Calculated properties

compound; symmetry; case; method; remark; result; measured
GaAsSe; R-3m; -; HSE06; -; calculated VBM–CBM gap 1.28 eV; -
Mn4OsPd27; Pm-3m; -; r²SCAN; -; mean atomic volume 14.8 Å³ per atom; -
Li3Cd2SbO6; C2/m; -; r²SCAN; -; formation energy from the elements -1.74 eV atom⁻¹; -
BaTe; Pm-3m; -; G0W0 from r2SCAN; -; bandgap calculated with G0W0 1.95 eV; -
Y2SnSb; R-3m; -; r²SCAN; -; magnetization M 0.00 Bohr magnetons per atom; -
NaAlO2; Pnma; -; a fit to the RPA's screening (on r2SCAN's bands); -; inverse screening length 1.36 Å⁻¹; -
RbSc2OTe2; P4/mmm; -; r²SCAN; -; mean atomic volume 26.6 Å³ per atom; -
Y12Co35AgB24; Cmmm; -; r²SCAN; -; formation energy from the elements -0.37 eV atom⁻¹; -
KLa2ThSb2Te2; R-3m; -; r2SCAN+rVV10; -; mean atomic volume 35.6 Å³ per atom; -
(010) WAl2C3 surface; Cmc21; -; r²SCAN; -; surface energy 2.06 J/m²; -
HgMnTeO6; Pna21; -; HSE06; -; calculated min. direct gap 2.87 eV; -
Mg9MnO10; Cmmm; -; r2SCAN+U; -; "density 3.79 g cm⁻³; decomposition energy ΔEd (compound minus competing phases) 13 meV per atom"; -
Li2InGaSi2Te2Se6; P1; -; derived from HSE06, and from the study of doping limits (r2SCAN+rVV10, against HSE06's band edges); -; separation of the n-type and p-type Fermi-level pinning energies 0.74 eV; -
Ru2TaGe; I4/mmm; -; r²SCAN; -; "density 12.85 g cm⁻³; decomposition energy ΔEd (compound minus competing phases) 77 meV per atom; E_coh 6.46 eV atom⁻¹; D(EF) 0.42 per eV per atom"; -
(0001) K2TeO3 surface; P-3; against: Si; r2SCAN+rVV10; about 0.6 eV more on a face of like energy; "E_vac − E_VBM (semilocal DFT) 4.15 eV; E_vac − E_CBM (semilocal DFT) 0.29 eV"; -
(010) Sc3ZrAlSi2Te surface; Cmcm; -; r2SCAN+rVV10; -; surface energy 0.27 J/m²; -
Cu3O2(O2); P-1; (101) surface; r2SCAN+U+rVV10; may be polar; surface energy 1.23 J/m²; -
Mn8Sn5; Pnma; -; r²SCAN; the magnetic order is undecided; "maximum on-site magnetic moment 3.98 Bohr magnetons; magnetic polarization J 0.01 T; absolute spin polarisation at the Fermi level 18 %; E(lowest non-FM order) − E(FM) -7 meV per magnetic atom"; -
Sr2LaAlO5; P21/c; -; HSE06; -; "calculated min. direct gap 5.76 eV; density 5.28 g cm⁻³; decomposition energy ΔEd (compound minus competing phases) 14 meV per atom"; -
LiGaSe2; P41212; (201) surface; r2SCAN+rVV10; may be polar; surface energy 0.53 J/m²; -
Gd2MgHfO6; P21/m; -; HSE06, on the structure from r2SCAN, of the electrons alone, at long wavelengths; -; "optical birefringence 0.055; real part of the refractive index 1.999"; -
layered LiCrO2; -; -; r²SCAN; -; bulk elastic modulus 138 GPa; bulk modulus = 161 GPa (powder, 300 K, synchrotron X-ray diffraction in a diamond anvil cell with neon)
(111) Sc4Hf3O12 surface; P-1; slab: large; the study of adsorption in HSE06 (starting from r2SCAN's structures); -; OH adsorption energy (HSE06) 1.98 eV; -
Na2Ca6Mn8Si15H3O42(BO3); P1; gap: HSE06, wavelength: 589, thickness: 500; r2SCAN+U with independent particles and HSE06's gap, at 589 nm; -; "n at 589 nm (for ħω < direct Eg) 1.72; Δn at 589 nm (for hν < direct Eg) 0.034"; -